DFT (PBEsol) predicts that BaCaMn4As4 (Pm) (-1% biaxial strain in the (001) plane) (remark: doubtful: the result may have an error that comes from the set-up or the analysis) has a magnetization M of 0.00 μB per atom.

SCAN predicts that TiV5 (#164) has a density of electronic states g(E) within roughly 0.2 eV on either side of the Fermi level of 1.692 states/eV per atom.

DFT (PBEsol) gives BaFePtP2 (F222) a magnetization M of 0.00 μB per atom.

vdW-DF-C09 predicts that Ti2Nb2CN (#156) (remark: doubtful: it includes the strain energy of another functional's geometry) has a heat of formation of -1.02 eV per atom.

HSE06 hybrid DFT gives MgHgZnTe3 (Imm2) a heat of formation of -0.63 eV per atom.

DFT-LDA gives CuOF (C2/m) a magnetization M of 0.00 μB per atom.

HSE06 hybrid DFT predicts that Cu2AlBS4 (#5) has an absorption edge at α = 10 μm⁻¹ of 4.167 eV, a reflectance R at λ = 589 nm of 18.46 %, an index of refraction at 589 nm of 2.506, an Im(ñ) at 589 nm of 0.000, an index of refraction at 193 nm of 2.512 and an Im(ñ) at 193 nm of 1.345.

DFT (PBEsol) predicts that B4NAsSb2 (P3m1) has a density of electronic states g(E) within roughly 0.2 eV on either side of the Fermi level of 0.191 states/eV per atom.

DFT (PBEsol) predicts that LaYO3 (#148) (at 9 gigapascals) has a computed bandgap of 3.98 eV.

MS0 gives TaNb6WC4 (P3m1) a computed bandgap of 0.00 eV.

GW (G0W0@r2SCAN) predicts that C6H8B2O4 (P-1) (+1.2% biaxial strain in the (010) plane) has a computed E_g^dir of 5.936 eV.

PET-OMat-S (machine-learned potential) predicts that Ti8Co4SnSb3 (#8) has a Hill-averaged shear modulus G_H of 51.08 GPa, a Young's modulus (Voigt–Reuss–Hill average) of 133.3 GPa, a Poisson's ratio (Voigt–Reuss–Hill average) of 0.305, a v_L (polycrystal) of 5.228 km s⁻¹, an isotropic aggregate V_S of 2.768 km s⁻¹ and a Debye characteristic temperature from elastic data of 357.1 K.

r2SCAN meta-GGA gives Rb3NiH6 (#225) a mass density of 3.317 g/cc, a mean NN distance of 1.996 Å, a lattice parameter a of 8.631 Å and a mean Ni-site bond distance (CN = 6) of 1.571 Å.

RPA@r2SCAN predicts that YRu (#194) has an E − E(CsCl-type) of 42.79 meV per atom.

r2SCAN meta-GGA gives VC (P-6m2) a mean atomic volume of 9.3 A^3/atom. Experimentally, VC (Fm-3m) has a volume of 9.14 Å³/atom (diffraction).

DFT-LDA gives TiTaSi (#139) (remark: doubtful: it includes the strain energy of another functional's geometry) a heat of formation of -0.57 eV per atom.

DFT (PBEsol) predicts that Cu2HgSnSSe3 (#8) (-1% uniaxial strain parallel to [001]) has a mean atomic volume of 23.3 A^3/atom.

SG4 predicts that cubic SrSnO3 (Pm-3m) (-1.5% biaxial strain in the (111) plane) has an electron effective mass m* of 0.21 m₀.

r2SCAN+rVV10 predicts that NbNiSi3 (#65) has a mean atomic volume of 14.2 A^3/atom.

MACE-MPA-0 (machine-learned potential) gives MgMnSe2 (#123) (at 5 gigapascals) (remark: not the ground state) a mean atomic volume of 19.1 A^3/atom.

DFT (PBEsol) gives Co4FePtNi12 (#2) (+2% uniaxial strain parallel to [100]) a lattice parameter a of 4.386 Å, a lattice parameter b of 6.531 Å, a c of 7.376 Å, a mass density of 10.13 g/cc, a mean NN distance of 2.424 Å and a shortest Ni nearest-neighbour distance of 2.401 Å.

HSE06+D3 predicts that ZrPtSSe3 (#8) has a mass density of 6.754 g/cc, a mean NN distance of 2.498 Å, a lattice parameter a of 12.37 Å, a lattice parameter b of 3.692 Å, a c of 6.075 Å and a β (conventional cell) of 100.2 deg.

TPSS predicts that Pb7SiC4 (#156) has a density of electronic states g(E) within roughly 0.4 eV on either side of the Fermi level of 0.317 states/eV per atom.

DFT (PBEsol) gives dolomite CaMgC2O6 (remark: without LO-TO splitting) a highest-frequency Γ mode without LO–TO splitting of 1438 cm⁻¹. As measured, it has a highest zone-centre phonon of 1441 cm⁻¹ (295 K, Raman).

SevenNet-0 (machine-learned potential) gives TcCuF6 (R-3) (+1.5% biaxial strain in the (0001) plane, other dimensions held) an elastic strain energy of 0.550 meV per atom and a mean in-plane stress σ_∥ (positive = tensile) of 0.405 GPa.

DFT (PBEsol) gives ScNbZr6 (#187) a density of electronic states g(E) within roughly 0.2 eV on either side of the Fermi level of 1.093 states/eV per atom.

DFT-LDA predicts that NpSn3 (Pm-3m) has a mean atomic volume of 23.2 A^3/atom. Experiment gives it a volume of 24.77 Å³/atom (diffraction).

r2SCAN meta-GGA gives Ta12Os3Ru (#139) a density of electronic states g(E) within roughly 0.4 eV on either side of the Fermi level of 0.454 states/eV per atom.

DFT (PBEsol) gives PbAgTeF (#129) (remark: doubtful) a m_h* (harmonic average over directions) of 0.554 m₀.

PET-OMat-S (machine-learned potential) predicts that WTi2IrO8 (Cmm2) has a mean atomic volume of 11.2 A^3/atom.

DFT (PBEsol) predicts that LaCoPtSi2 (P4/nmm) (spins alternating (100) planes) (remark: doubtful) has a density of electronic states g(E) within roughly 0.2 eV on either side of the Fermi level of 0.704 states/eV per atom, a largest local magnetic moment (spin contribution) of 0.000 μB and a spin polarization near the Fermi level of 15.10 %.

HSE06 hybrid DFT predicts that Co4CN (Fdd2) has a computed bandgap of 0.00 eV.